First-principles data

formula  space group  case  functional  remark  result  observed
ZrC  P63mc  started as P63mc (form 1)  MACE-MPA-0 (machine-learned potential)  -  ΔEf -0.32 eV/atom  ZrC (NaCl type, Fm-3m): formation enthalpy -45 kcal/mol
rhombohedral GeTe  -  biaxially strained by -1% in the (0001) plane  DFT (LDA)  -  cell volume per atom 25.4 Å³/atom  unstrained GeTe (Fm-3m): volume 27.27 Å³/atom (diffraction)
NaLi5Bi2  P3m1  -  DFT (PBEsol)  -  wavenumber of the lowest-lying optical phonon at the Brillouin zone centre (negative if imaginary) 37.39 cm^-1  -
FeSi-type CoSi  -  -  PET-OMat-S+D3(BJ) (machine-learned potential)  -  cell volume per atom 10.5 Å³/atom  -
ZrPt2Se6  P-3m1  biaxially strained by +2.4% in the (0001) plane  GFN1-xTB (tight binding)  doubtful: it relaxed to a cell whose proportions differ from the given one's by over 8%  density of states N(E) averaged over approximately EF ± 0.2 eV 0.847 states/eV per atom; elastic strain energy 8.046 meV per atom; mean in-plane stress (negative in compression) 2.411 GPa  -
BaCr2As2  I4/mmm  -  RPBE  -  magnetic moment 0.00 μB/atom  -
VTaNbC3  C2/m  C2/m order with 56% unlike pairs  DFT (r2SCAN)  -  D_calc 9.542 g/cm³; mean distance to the closest neighbouring atom 2.168 Å; cell parameter a 15.97 Å; lattice parameter b 3.103 Å; c 5.380 Å; β angle of the conventional unit cell 109.7 °  -
IrNiSi4  R-3m  at 2 GPa  rVV10  -  density of states N(E) averaged over approximately EF ± 0.2 eV 0.223 states/eV per atom  -
dhcp Al  -  -  PET-OMat-S (machine-learned potential)  without LO-TO splitting  highest-frequency Γ mode without LO–TO splitting 302 cm^-1  -
Sr2CoMnO5  P4/mmm  +1.2% uniaxial strain along [001]  DFT (PBE)  -  ⟨ε⊥⟩ -0.262 %  -
PbZrN2  P3m1  -  DFT (LDA)  -  calculated direct gap Eg,dir 0.866 eV  -
PdNiSi2  P21/m  -  DFT (PBE)  -  ΔEf -0.50 eV/atom  -
Rb2TiCl4Br2  Imm2  at the lattice parameters of Cs2TiCl4Br2  DFT (PBEsol)  -  calculated direct gap Eg,dir 1.602 eV  -
ZrSi2N4  Pm  -  PET-OMAD-S (machine-learned potential)  -  cell volume per atom 12.1 Å³/atom  -
ZrPbSi2O8  Imm2  P = 5 GPa  DFT (PBEsol)  -  cell parameter a 6.385 Å; lattice parameter b 6.381 Å; c 6.075 Å; D_calc 6.475 g/cm³; mean distance to the closest neighbouring atom 1.804 Å; mean bond length between the Zr site and its 6 nearest neighbours 2.061 Å  -
HfZr4N5  I4/m  -  WC  -  density of states N(E) averaged over approximately EF ± 0.2 eV 0.348 states/eV per atom  -
alpha-CsSnBr3  -  biaxially strained by +1% in the (110) plane  DFT (r2SCAN)  -  cell volume per atom 40.3 Å³/atom  -
WMoSe4  -  atomically thin sheet  GFN1-xTB (tight binding)  -  calculated direct gap Eg,dir 1.641 eV  -
Cd4Se3Te  P3m1  -  PBEsol+D3(BJ)  -  cell volume per atom 28.5 Å³/atom  -
Ge2Sn3Si3  R3m  P = 2 GPa  GFN1-xTB (tight binding)  -  cell volume per atom 25.7 Å³/atom  -
HfSi3C2Ge2  Pmm2  -  PET-MAD-S 1.6 (machine-learned potential)  -  wavenumber of the lowest-lying optical phonon at the Brillouin zone centre (negative if imaginary) 52.23 cm^-1  -
Sr4AlTaO8  C2/m  -  vdW-DF-cx  -  calculated direct gap Eg,dir 3.138 eV  -
wurtzite GaP  P63mc  +2% biaxial strain in the (10-10) plane, other dimensions held  HSE06@PBE  -  calculated energy gap 1.99 eV  GaP (P63mc): band gap 2.19 eV (nanostructure, film, 10 K, photoluminescence excitation)
TiCo2Ni  P4/mmm  (100) in-plane biaxial strain of +1.6%, no out-of-plane cell relaxation  EAM (force field)  -  elastic strain energy 5.880 meV per atom; mean in-plane stress (negative in compression) 4.496 GPa  -